HISS run on NbRh3 (space group Pm-3m), biaxial ε_∥ = -1%, (111) plane finished: calculated band gap = 0.00 eV
r²SCAN run on PbMgSSe (space group C2/m) finished: mean Mg-site bond distance (CN = 6) = 2.724 Å
WC run on CdIn4P4Se (space group R3m), with the lattice vectors of CdGa4P4Se finished: calculated band gap = 1.13 eV
LDA+SOC run on Sr2La2NaLiS2Se4 (space group Amm2) finished: calculated band gap = 1.65 eV
HSE06 run on Ca2CdCuGa6 (space group C222) finished: incompressibility = 61 GPa
PET-MAD-S 1.6 (machine-learned potential) run on YPt3P (space group P4mm), biaxial ε_∥ = -2%, (001) plane finished: volume = 17.1 Å3/atom
r²SCAN run on InS (space group Pnnm) finished: lattice constant a = 4.695 Å, b lattice parameter = 10.67 Å, unit-cell edge length c = 3.964 Å, density = 4.912 g cm⁻³, average nearest-neighbor distance ⟨d_NN⟩ = 2.525 Å; vs observed: a = 4.443, b = 10.642, c = 3.94 Å (diffraction, on the paper's own axes), density 5.18 g/cm³
r2SCAN+D3(BJ) run on Ta2Re2S7Se (space group P3m1) finished: volume = 19.0 Å3/atom
PBEsol run on VCuAl (space group I4mm) finished: volume = 12.9 Å3/atom
PBEsol run on NbW3 (space group Immm), P = 8 GPa finished: lowest zone-centre optic mode frequency (negative when imaginary) = 157.7 1/cm
LDA run on CeTeH (space group P63/mmc) finished: heat of formation = -1.12 eV/atom
AFQMC run on BeAl2SiAs4 (space group I-42m) finished: cohesive energy = 3.838 eV/atom
rVV10 run on CrSi2 (space group P4/mmm) (remark: not the ground state) finished: lowest zone-centre optic mode frequency (negative when imaginary) = 204.2 1/cm
LDA run on Rb2TlAsO4 (space group Imm2) (remark: doubtful) finished: electron effective mass m* = 0.72 m_0
rSCAN run on CaMg5As4 (space group P-3m1) finished: volume = 22.1 Å3/atom
BLYP run on rhombohedral β-CuCNS, -1% uniaxial deformation along [11-20] finished: strain energy = 0.189 meV per atom, uniaxial normal stress (compression negative) = -0.318 GPa
r²SCAN run on ordered Cd0.5Mg0.5S0.5Te0.5 (space group Pmm2), biaxial ε_∥ = -1.5%, (100) plane (remark: doubtful: a label or description may not fit the structure that was computed) finished: lattice constant a = 4.286 Å, b lattice parameter = 4.438 Å, lattice strain Δd/d_0 of the (100) planes = 1.467 %
optB86b-vdW run on AuCu4InSn2 (space group Pmm2) (remark: doubtful: it includes the strain energy of another functional's geometry) finished: heat of formation = 0.04 eV/atom
PET-OMAD-S (machine-learned potential) run on Ca2BiI (space group R-3m) finished: incompressibility = 25 GPa
MACE-MPA-0 (machine-learned potential) run on ordered SrNiSi2.5Ge0.5 (space group Amm2), P = 6 GPa (remark: without LO-TO splitting) finished: highest phonon wavenumber at q = 0 (without LO–TO splitting) = 368 1/cm
HSE06 run on MgYIr2Ga2 (space group P-3m1), biaxial ε_∥ = +2%, (0001) plane finished: calculated band gap = 0.00 eV
r²SCAN run on TiMo2Al2 (space group P4/mbm) finished: volume = 15.5 Å3/atom
PBEsol run on Ca2PtAu (space group P4/mmm) finished: resistivity ρ at 300 K = 11.1 μΩ-cm
r2SCAN+D3(BJ)-ATM run on ordered Ti0.5Zr0.5SnP (space group P4mm) finished: DOS within ~0.2 eV of E_F = 0.469 states/eV per atom